Calculated properties

PW91 predicts that Hf4AlN3 [P63/mmc] has a density of states N(E) averaged over approximately EF ± 0.4 eV of 0.240 states/eV per atom.
PBEsol gives BaCaZr2O6 [Fm-3m] a νH of 0.260, a polycrystalline longitudinal elastic wave velocity vl of 7.400 km s⁻¹, an isotropic aggregate VS of 4.214 km s⁻¹ and a θD from elastic constants of 574.9 K.
AM05 gives Mn6SSe4Te [P3m1] a density of states N(E) averaged over approximately EF ± 0.4 eV of 0.468 states/eV per atom, a degree of spin polarisation around EF of -28.63 % and a largest local magnetic moment (spin contribution) of 4.111 μB.
r²SCAN gives GdTaP2Cl2 [R-3m] (remark: doubtful) a density of states N(E) averaged over approximately EF ± 0.2 eV of 0.156 states/eV per atom and a degree of spin polarisation around EF of 35.51 %.
rVV10 predicts that GeSb2S2Te2 [R3m] (+1% (0001) biaxial strain) has a strain perpendicular to the (0001) plane of -1.086 %.
r²SCAN predicts that Mg3Al2N4 [C2/c] (+1.2% strain applied along the [100] axis) (remark: doubtful) has a mh* (harmonic average over directions) of 0.818 m₀.
PBE predicts that an atomically thin sheet of HgZnCl4 (+3% in-plane uniaxial strain perpendicular to the shortest lattice vector) has an ionization potential of 7.62 eV.
PBE0 predicts that LiS [P63/mmc] has a theoretical smallest valence-to-conduction band gap at the same k-point of 2.919 eV.
HSE06 gives Hg2SeTe [R3m] (+2% strain applied along the [0001] axis) a theoretical E_gap of 0.00 eV.
HSE06@PBE gives GaAl2BAs4 [Cm] (+0.8% strain applied along the [100] axis) a theoretical smallest valence-to-conduction band gap at the same k-point of 0.929 eV.
LDA gives MgZnO2 [R3m] an atomic volume of 11.6 Å³/atom.
PBEsol predicts that wurtzite InP [P63mc] has a GH of 31.91 GPa, a Hill-averaged Young's modulus of 82.57 GPa, an elastic constant C11 of 112.9 GPa, an elastic constant C12 of 48.91 GPa and an elastic constant C13 of 36.57 GPa. Experimentally, InP (F-43m) has a shear modulus of 34.3 GPa (isotropic average of measured elastic constants) and a Young's modulus of 86 GPa.
PBE+D3(BJ) predicts that Sn3S5Se [P3m1] has a mh* (harmonic average over directions) of 0.554 m₀, a GH of 22.37 GPa, a Hill-averaged Young's modulus of 55.35 GPa, an elastic constant C11 of 121.4 GPa and an elastic constant C12 of 32.09 GPa.
PBEsol predicts that SiO2 [P2_13] (-1.2% strain applied along the [110] axis) has a density ρ of 2.195 g/cc, an average nearest-neighbour interatomic distance of 1.615 Å, a shortest O–neighbor distance in the first coordination shell of 1.607 Å, a longest O bond length in the first coordination shell of 1.621 Å and an average lateral strain of -0.193 %. Measurements on unstrained SiO2 (α-tridymite) find a density of 2.27 g/cm³ (298 K).
PBEsol predicts that GaAlNAs [P3m1] (+3% strain applied along the [1-100] axis) has an a-axis lattice constant of 3.632 Å, a cell length c of 5.969 Å, a density ρ of 4.629 g/cc, an average nearest-neighbour interatomic distance of 2.052 Å, a shortest As–neighbor distance in the first coordination shell of 2.351 Å and a longest As bond length in the first coordination shell of 2.442 Å.
optB86b-vdW gives a sheet of SnCl5 a WF of 7.01 eV.
GFN1-xTB (tight binding) predicts that TiO2 [P3_221] (+1.6% (0001) biaxial strain) has an atomic volume of 17.2 Å³/atom. In the lab, unstrained TiO2 (P42/mnm) shows a volume of 10.40 Å³/atom (diffraction).
SevenNet-l3i5 (machine-learned potential) predicts that SnSi3O8 [C2] has an atomic volume of 16.5 Å³/atom.
PBEsol gives 2H-GaAs (-2% (10-10) biaxial strain) an atomic volume of 22.0 Å³/atom. As measured, unstrained GaAs (F-43m) has a volume of 22.59 Å³/atom (diffraction).
r²SCAN predicts that AgCuIn [I4mm] (+1% strain along the [001] axis, no transverse cell relaxation) has a density of states N(E) averaged over approximately EF ± 0.2 eV of 0.237 states/eV per atom and an average electron speed at the Fermi level of 12.60 10⁵ m/s.
PBE gives HfTi3O8 [C2/m] a mh* (harmonic average over directions) of 2.434 m₀.
r²SCAN gives Li2ThN2 [P-3] (pressurized to 3 GPa) a theoretical E_gap of 2.58 eV.
PBEsol predicts that CoAgAl2 [P4/mmm] has a magnetic moment of 0.13 μB per atom.
LAK gives GeBr4 [P-43m] (+3% (001) biaxial strain) a theoretical E_gap of 3.03 eV.
PBEsol gives Li2TaNbO6 [R-3] (-2.4% strain applied along the [0001] axis) an a-axis lattice constant of 5.207 Å, a cell length c of 13.40 Å, a density ρ of 6.078 g/cc, an average nearest-neighbour interatomic distance of 1.979 Å, a shortest Ta–neighbor distance in the first coordination shell of 1.978 Å and a longest Ta bond length in the first coordination shell of 1.978 Å.
B3LYP predicts that HfSn3S7Se [Pm] (remark: doubtful: the step to a band edge, which was taken from another method's bands, may not hold here) has a theoretical E_gap of 0.95 eV.
PBE gives β-Si3N4 [P6_3/m] a relative energy vs. the I-43d polymorph of -99.18 meV atom⁻¹.
rev-vdW-DF2 predicts that GaBAsP [R3m] has a ΔEf of -0.11 eV/atom.
PBEsol predicts that Ru7Pt3 [Amm2] (+2.4% strain applied along the [001] axis) has a longest Pt bond length in the first coordination shell of 2.857 Å and an average lateral strain of -0.608 %.
PBE+U predicts that Mg2FeNb2O8 [C2/c] has a largest local magnetic moment (spin contribution) of 3.750 μB.
HSE06@PBE gives ZrSe2 [P42/nmc] a theoretical E_gap of 1.34 eV. When ZrSe2 (1T, P-3m1) is measured, the band gap is 1.1 eV.
LDA gives Rh2O3(II)-type Al2O3 an atomic volume of 8.1 Å³/atom. Experimentally, Al2O3 (R-3c) has a volume of 8.48 Å³/atom (diffraction).